First-principles data

GeBi₂Te₄ (R-3m) by rVV10 => V/N 34 Å3/atom [lab value: volume = 29.61 Å³/atom (diffraction)]
CaAg₄Bi₂ (R-3m) by PBE (remark: without LO-TO splitting) => highest-frequency Γ mode without LO–TO splitting 145 cm⁻¹
Ag₃SnP₇ (010) (P2₁/m), 16.5 Å film by LDA => computed band gap 0.2 eV
boron nitride (BN) (F-43m) by PET-MAD-S 1.6 (machine-learned potential) => formation energy -1.4 eV per atom [lab value: formation enthalpy = -266.1 kJ/mol, or -1.379 eV/atom (cubic (c-BN), 298 K)]
ordered In₀.₈Al₀.₂P₀.₆Sb₀.₄ (11-20) (R3m), 6.4 Å film by r2SCAN => electron affinity χ 4.6 eV
GaSe, neutral Ga vacancy in a sheet, 36-atom cell by HSE06 (remark: doubtful) => vacuum work function 6.1 eV
ordered Ba₀.₅Sr₀.₅TiO₃ (Amm2), neutral V_O (site 2 of 4), 30-atom cell by PBE (remark: doubtful: the moment doesn't fit the electron count, so bands are partly filled on this k-mesh) => total spin moment per cell 1.702 Bohr magnetons, largest on-site spin moment 0.239 Bohr magnetons
Al₂GaP₃ (P3m1), neutral Al_P (next to 4 Al), 24-atom cell, from the pure elements by LDA (remark: doubtful: it includes the strain energy of another functional's geometry) => defect formation energy 3.7 eV
NaMoO2 (R-3m), (11-20) surface, 5.6 Å film by PBEsol => electron affinity χ 2.0 eV
ordered Zr₀.₅Ti₀.₅Si₂ (010) (Amm2), 3.6 Å film by PBEsol => surface energy σ 2.2 J m-2
W₂MoSi₆ (100) (C2/m), 7.9 Å film by PBE => mean nearest-neighbor separation 2.557 Å, film thickness measured between the outermost atomic centers 6.399 Å, minimum interatomic distance 2.544 Å
HfZr₅N₆ (P-6m2) by vdW-DF-cx => density of states N(E) averaged over approximately E_F ± 0.4 eV 0.276 states/eV per atom